Calculated properties

Formula	Symmetry	observed	Functional	Remark	Result
Hf-Re-Os compound Hf2Re3Os	P63/mmc	-	r²SCAN	-	magnetic moment 0.00 Bohr magnetons per atom
Li2MgIn	Fm-3m	-	r²SCAN	-	ρ_calc 3.42 g/cc; ΔE vs. competing phases 19 meV per atom; crystal binding energy relative to isolated atoms 2.09 eV/atom; DOS at the Fermi level 0.29 per eV per atom
chromium oxide (Cr3O5)	C2/c	-	r²SCAN	-	maximum atomic magnetic moment μ_max 2.18 μB; saturation magnetic polarisation Js 0.00 T; magnitude of the spin polarisation P at the Fermi energy 0.0 %; energy gain of the FM state over the most stable alternative spin configuration -29 meV per magnetic atom
calcium oxide (CaO)	P42/mnm	CaO (lime, Fm-3m): density = 3.37 g/cm³	r²SCAN	-	ρ_calc 2.54 g/cc; ΔE vs. competing phases 223 meV per atom
Ni-Hg compound NiHg	Pm-3m	NiHg (AuCu (L1_0) type, P4/mmm): density = 15.4 g/cm³ (X-ray density, X-ray diffraction)	r²SCAN	-	ρ_calc 14.31 g/cc; crystal binding energy relative to isolated atoms 2.33 eV/atom; DOS at the Fermi level 0.58 per eV per atom
Y-Ir compound YIr	P63/mmc	YIr (Pm-3m): volume = 19.65 Å³/atom (diffraction)	GGA-PBE	-	average volume per atom 23.1 Å³/atom
silver telluride (Ag17Te2)	P-1	-	r²SCAN+rVV10	-	ρ_calc 9.49 g/cc; ΔE vs. competing phases 28 meV per atom; crystal binding energy relative to isolated atoms 3.10 eV/atom; DOS at the Fermi level 0.20 per eV per atom
TlNdTe2	R-3m	density = 6.9 g/cm³ (α-NaFeO2 type, X-ray density)	GGA-PBE	-	ρ_calc 6.76 g/cc; ΔE vs. competing phases -46 meV per atom
lithium zirconium nitride (LiZr3N4)	R-3m	-	r²SCAN	-	average volume per atom 12.4 Å³/atom
bismuth thorium telluride (BiThTe2)	P-3m1	-	r²SCAN+rVV10	-	first-step mass loss due to Te release 18.3 %
Hf-Nb-Tc compound HfNbTc2	Fm-3m	-	r²SCAN	-	K0 224 GPa
β-AuSe	C2/m	volume = 23.02 Å³/atom (diffraction)	r²SCAN+rVV10	-	average volume per atom 22.9 Å³/atom
potassium lanthanum cobalt phosphide (KLaCo4P4)	P4/mmm	-	r²SCAN	the magnetic order is undecided	magnetic moment 0.00 Bohr magnetons per atom
thallium iron fluoride (TlFeF4)	P-62m	-	r²SCAN+U+rVV10	-	calculated bandgap 3.31 eV
potassium sodium manganese arsenide (KNa2Mn3As3)	P4/nmm	-	r²SCAN	-	ρ_calc 3.99 g/cc; ΔE vs. competing phases 4 meV per atom; crystal binding energy relative to isolated atoms 3.05 eV/atom
perovskite TcCaO3	-	-	HSE	-	maximum atomic magnetic moment μ_max 1.63 μB; saturation magnetic polarisation Js 0.00 T; energy gain of the FM state over the most stable alternative spin configuration -198 meV per magnetic atom